MgAl2O4 (R3m) was studied in SevenNet-0 (machine-learned potential), where its shear modulus (Hill average) equals 93.40 GPa, its Young's modulus (Hill average) equals 238.2 GPa and its energy relative to the Imma structure equals 3.72 meV/atom. When MgAl2O4 (Fd-3m) is measured, the shear modulus is 108 GPa. When MgAl2O4 (spinel, Fd-3m) is measured, the Young's modulus is 260 GPa (298 K).
cubic SrTiO3 (Pm-3m) was studied in PBEsol, where its shear modulus (Hill average) equals 117.4 GPa, its Young's modulus (Hill average) equals 290.7 GPa, its elastic constant C11 equals 348.6 GPa, its elastic constant C12 equals 103.2 GPa and its elastic constant C44 equals 114.0 GPa. In the lab, it shows a shear modulus of 116.8 GPa, a Young's modulus of 285 GPa, a C11 of 315.6 GPa (single crystal, 300 K), a C12 of 104 GPa (cubic perovskite, resonant ultrasound spectroscopy) and a C44 of 121.5 GPa (single crystal, 300 K).
Within PET-OMat-S (machine-learned potential), monoclinic RhCu (Cm, #8) is found to have a shear modulus (Hill average) of 64.18 GPa, a Young's modulus (Hill average) of 172.5 GPa, a highest zone-centre vibration of the computed cell of 260.9 cm⁻¹, an energy relative to the P-6m2 order of -15.61 meV/atom, a Poisson's ratio (Hill average) of 0.344 and a longitudinal speed of sound in a polycrystal of 5.067 km/s.
cubic barium zirconate (relaxed from Pm-3m) was studied in LDA, where its shear modulus (Hill average) equals 103.9 GPa, its Young's modulus (Hill average) equals 260.3 GPa, its elastic constant C11 equals 349.9 GPa, its elastic constant C12 equals 88.17 GPa and its elastic constant C44 equals 88.98 GPa. Measurements on it find a shear modulus of 97.2 GPa (polycrystal, 96% dense, 298 K) and a Young's modulus of 243 GPa.
Within PET-MAD-S 1.6 (machine-learned potential), rhombohedral Ag2ZrWO6 (R-3, #148) is found to have a shear modulus (Hill average) of 71.71 GPa, a Young's modulus (Hill average) of 188.3 GPa, a Poisson's ratio (Hill average) of 0.313, a longitudinal speed of sound in a polycrystal of 5.775 km/s, a transverse speed of sound in a polycrystal of 3.011 km/s and an elastic Debye temperature of 434.3 K.
Within PET-OMAD-S (machine-learned potential), Ge11C3 (Cm) is found to have a shear modulus (Hill average) of 57.34 GPa, a Young's modulus (Hill average) of 143.2 GPa, a Poisson's ratio (Hill average) of 0.249, a Vickers hardness (empirical estimate) of 8.658 GPa, a longitudinal speed of sound in a polycrystal of 5.499 km/s and a transverse speed of sound in a polycrystal of 3.179 km/s.
Within MACE-MPA-0 (machine-learned potential), rhombohedral titanium orthosilicate (R-3m, #166) is found to have a shear modulus (Hill average) of 27.21 GPa, a Young's modulus (Hill average) of 75.44 GPa, an elastic constant C11 of 144.1 GPa, an elastic constant C12 of 81.46 GPa, an elastic constant C13 of 86.76 GPa and an elastic constant C33 of 214.2 GPa.
LiAgCl2 (I41/amd) was studied in PET-MAD-S 1.6 (machine-learned potential), where its shear modulus (Hill average) equals 11.88 GPa, its Young's modulus (Hill average) equals 32.50 GPa, its elastic constant C11 equals 62.75 GPa, its elastic constant C12 equals 31.10 GPa, its elastic constant C13 equals 28.39 GPa and its elastic constant C33 equals 67.04 GPa.
tetragonal Cs2NiO2 (I4/mmm, #139) was studied in MACE-MPA-0 (machine-learned potential), where its shear modulus (Hill average) equals 10.94 GPa, its Young's modulus (Hill average) equals 28.46 GPa, its elastic constant C11 equals 31.00 GPa, its elastic constant C12 equals 15.31 GPa, its elastic constant C13 equals 19.65 GPa and its elastic constant C33 equals 53.23 GPa.
rock-salt nickel oxide was studied in PBE (remark: not the ground state), where its shear modulus (Hill average) equals 67.96 GPa, its Young's modulus (Hill average) equals 181.4 GPa, its elastic constant C11 equals 288.6 GPa, its elastic constant C12 equals 129.8 GPa, its elastic constant C44 equals 61.26 GPa and its largest spin moment on one atom equals 1.623 μB. Measurements on NiO (Fm-3m) find a shear modulus of 90.77 GPa (single crystal, 298 K), a Young's modulus of 220 GPa (298 K, fully dense), a C11 of 334 GPa (read from graph), a C12 of 125 GPa, a C44 of 105 GPa (NaCl-type, 296 K) and an ordered moment of 1.9 μB (rhombohedrally distorted rocksalt, antiferromagnetic, for Ni, 7.7 K, neutron powder diffraction).
γ′-AlCo3 was studied in MACE-MPA-0 (machine-learned potential), where its shear modulus (Hill average) equals 51.72 GPa, its Young's modulus (Hill average) equals 140.3 GPa, its elastic constant C11 equals 185.4 GPa, its elastic constant C12 equals 151.8 GPa, its elastic constant C44 equals 104.7 GPa and its Poisson's ratio (Hill average) equals 0.356.
Within PET-OMat-S (machine-learned potential), RuCuTi2 (P4/mmm) is found to have a shear modulus (Hill average) of 60.07 GPa, a Young's modulus (Hill average) of 159.9 GPa, an elastic constant C11 of 265.1 GPa, an elastic constant C12 of 109.4 GPa, an elastic constant C13 of 128.0 GPa and an elastic constant C33 of 180.1 GPa.
thiospinel magnesium thiochromite (at a pressure of 5 GPa) was studied in PBE, where its shear modulus (Hill average) equals 28.11 GPa, its Young's modulus (Hill average) equals 77.36 GPa, its elastic constant C11 equals 123.9 GPa, its elastic constant C12 equals 93.82 GPa, its elastic constant C44 equals 42.65 GPa and its largest spin moment on one atom equals 2.886 μB.
Ti3PtSi4 (Pm) was studied in MACE-MPA-0 (machine-learned potential), where its shear modulus (Hill average) equals 44.93 GPa, its Young's modulus (Hill average) equals 121.0 GPa, its Poisson's ratio (Hill average) equals 0.346, its longitudinal speed of sound in a polycrystal equals 5.464 km/s, its transverse speed of sound in a polycrystal equals 2.650 km/s and its elastic Debye temperature equals 362.5 K.
Ga2AlP3 (Imm2) (on the lattice of Ga2AlAs3) was studied in PBE, where its shear modulus (Hill average) equals 42.73 GPa and its Young's modulus (Hill average) equals 95.65 GPa.
Within r2SCAN+rVV10, trigonal lead chloride (P3m1, #156) is found to have a shear modulus (Hill average) of 7.47 GPa, a Young's modulus (Hill average) of 19.79 GPa, an elastic constant C11 of 39.60 GPa, an elastic constant C12 of 20.35 GPa and an elastic constant C13 of 16.23 GPa. In experiments on PbCl2 (orthorhombic, Pnma), the shear modulus is 10.24 GPa (single crystal, 298 K, isotropic Hill average from single-crystal elastic constants, Brillouin scattering).